crystal & space group & case & lab value & functional & remark & ω$_{max}$(Γ) [cm-1] \\
\hline
diamond-cubic Ge & - & - & highest zone-centre phonon 300.7 cm⁻¹ (diamond, single crystal, 298 K, Raman scattering) & GFN1-xTB (tight binding) & without LO-TO splitting & 229 \\
Bi2Te2S & R-3m & - & - & PBEsol+D3(BJ) & without LO-TO splitting & 199 \\
beta1-NiZn & - & ε$_{biax}$ = -1.6% in the (001) plane & - & DFT (PBE) & without LO-TO splitting & 252 \\
SrTiO$_3$ & Imma & ε$_{biax}$ = -0.8% in the (001) plane & unstrained SrTiO3 (cubic perovskite, Pm-3m): highest zone-centre phonon 546 cm⁻¹ (earlier experimental reports) & DFT (PBE) & without LO-TO splitting & 800 \\
HfZr$_3$N$_4$ & Cmmm & - & - & SevenNet-0 (machine-learned potential) & without LO-TO splitting & 482 \\
Ag2Cd & I4/mmm & -1.5% biaxial strain in the (001) plane & - & PET-OMAD-S (machine-learned potential) & without LO-TO splitting & 138 \\
BaFe$_2$HfO$_6$ & R32 & - & - & MACE-MPA-0 (machine-learned potential) & without LO-TO splitting & 646 \\
WC-type NbN & - & +3% axial strain in the [1$\bar{1}$00] direction & - & PET-MAD-S 1.6 (machine-learned potential) & without LO-TO splitting & 522 \\
ZrRuC & P$\bar{6}$2m & - & - & PET-OMat-S (machine-learned potential) & without LO-TO splitting & 420 \\
Ge3Si & P-6m2 & -1.5% uniaxial strain along [0001] & - & DFT (r2SCAN) & without LO-TO splitting & 418 \\
Zn$_3$S$_2$Te & I$\bar{4}$m2 & - & - & r2SCAN+D3(BJ) & without LO-TO splitting & 312 \\
RbScCuN$_2$ & P$\bar{4}$m2 & - & - & SevenNet-0 (machine-learned potential) & without LO-TO splitting & 476 \\
LaInGa$_2$S$_6$ & P4/mmm & - & - & SevenNet-l3i5 (machine-learned potential) & doubtful: it relaxed to a cell whose proportions differ from the given one's by over 8%; without LO-TO splitting & 343 \\
CdHgSeTe & P3m1 & - & - & Stillinger-Weber (force field) & without LO-TO splitting & 223 \\
MgZnO$_2$ & P3m1 & - & - & DFT-LDA & without LO-TO splitting & 560 \\
Mg$_2$CdZnO$_4$ & Pm & ε$_{biax}$ = +2% in the (001) plane & - & DFT (PBEsol) & without LO-TO splitting & 560 \\